triclinic La3Y3TaNbO14 in P1, no. 1 | DFT-PBE (remark: doubtful: it includes the strain energy of another functional's geometry) | energy of mixing from La3Y3Ta2O14 and La3Y3Nb2O14 in the Pm structure 0.013 meV/atom
orthorhombic PtSi in Pnma, no. 62, (001) surface, 8.9 Å thick film | MACE-MPA-0 (machine-learned potential) | surface energy 1.38 J/m2
fluorite-type PtSn2 | DFT-PBEsol | lattice constant a 6.457 Å; vs observed: a = 6.425 Å (fluorite type)
SrPtAs in P63/mmc, (11-20) surface, 8.6 Å film | PW91 | calculated band gap 0.00 eV; vs observed: bulk SrPtAs (P63/mmc): band gap = 0 eV (a metal, no gap)
monoclinic ordered W0.5Mo0.5Se2 in C2/m, no. 12, two-dimensional (2D) nanosheet, 1-layer slab | PBE+D3(BJ) | cleavage energy 0.57 J/m2
orthorhombic ordered Cs0.5K0.5Cl in Cmcm, no. 63 | DFT (LDA) | mean electron mass 0.43 m_e
LiZn intermetallic, thin (001)-oriented layer, ~7 Å thick, outermost Li replaced by Ag | DFT (LDA) (remark: doubtful) | density of states within about 0.2 eV of the Fermi level 0.385 states/eV per atom
trigonal ZnHg2S2Se in P3m1, no. 156, (11-20) surface, 8.3 Å thick film | DFT (LDA) | electron affinity 4.78 eV
tetragonal ZrSiS in P4/nmm, no. 129, (100) surface, 8.9 Å thick film | DFT-r2SCAN | calculated band gap 0.00 eV; vs observed: bulk ZrSiS (tetragonal layered, P4/nmm): band gap = 0 eV (metallic, no gap)
monoclinic ordered ReMoS1.5SeTe1.5 in Cm, no. 8 | PBE+D3(BJ) | volume 20.1 Å³/atom
Al3As2Sb in I-4m2, (100) surface, 6.3 Å film | DFT-PBE | calculated band gap 0.00 eV
α-PbF2, (001) surface, 3.9 Å thick film | HSE06@PBE | calculated smallest direct gap 5.784 eV; vs observed: bulk PbF2 (CaF2 type, Fm-3m): band gap = 5.0 eV (approximate)